Fe6GaTl (P4/mmm), -1.5% biaxial strain in the (001) plane by HSE06 -> density of states within about 0.2 eV of the Fermi level 0.370 states/eV per atom, spin polarisation near the Fermi level -33.56 %, largest spin moment on one atom 2.951 μB
NaYSSe (R3m, rhombohedral) by PBEsol (remark: without LO-TO splitting) -> highest zone-center phonon 258 cm-1
SiCl4 (I-43m) by PBEsol+D3(BJ) -> hole mass (harmonic mean over directions) 1.941 m_e
SrCaSi₄O₁₀ (P1, triclinic) by PBEsol -> volume 10.4 Å³/atom
Sc₄TiMnCu₆ (P-3m1, trigonal) by BEEF-vdW (remark: doubtful) -> magnetic moment 0.10 μB/atom
SiO2 (P21) by MS-PBEl (remark: doubtful) -> hole mass (harmonic mean over directions) 2.230 m_e
indium orthovanadate (Cmcm, orthorhombic) by r2SCAN -> volume 13.6 Å³/atom [observed: volume = 13.53 Å³/atom (diffraction)]
AgBi₃As₂Te₂ (P-4m2, tetragonal) by r2SCAN -> formation energy 0.10 eV/atom
Mg₃La₃Pt₂Pd (P-62m, hexagonal), +1% biaxial strain in the (0001) plane, other dimensions held by r2SCAN -> density of states within about 0.2 eV of the Fermi level 0.733 states/eV per atom, energy relative to the unstrained cell 2.159 meV/atom, mean in-plane stress, positive in tension 1.394 GPa
Ca₄SnTe₅ (I4/mmm, tetragonal), at 3 GPa by r2SCAN -> lattice constant a 4.421 Å, lattice constant c 31.35 Å, density 4.970 g/cm³, mean distance to the nearest neighbour 3.125 Å, shortest distance from Te to its first shell of neighbours 3.124 Å, longest distance from Te to its first shell of neighbours 3.143 Å
In₅GaAl₂N₂P₆ (Cm, monoclinic), +1% uniaxial strain along [001] by r2SCAN -> energy relative to the unstrained cell 0.719 meV/atom, uniaxial stress, positive in tension 1.160 GPa
C16H12Se2 (P21/c) by LDA -> calculated smallest direct gap 1.564 eV
Sr2LiAl7 (P-4m2) by MACE-MPA-0 (machine-learned potential) (remark: without LO-TO splitting) -> highest zone-center phonon 346 cm-1
Au₂Cu₃NiSn₂ (Amm2, orthorhombic) by r2SCAN -> formation energy 0.04 eV/atom
BaSrSn₂F₁₂ (R-3m, rhombohedral) by r2SCAN -> electron effective mass 0.61 m_e
TaVNi6 (Pmm2), +3.6% biaxial strain in the (010) plane, other dimensions held by r2SCAN -> density of states within about 0.2 eV of the Fermi level 0.753 states/eV per atom, energy relative to the unstrained cell 46.30 meV/atom, mean in-plane stress, positive in tension 16.48 GPa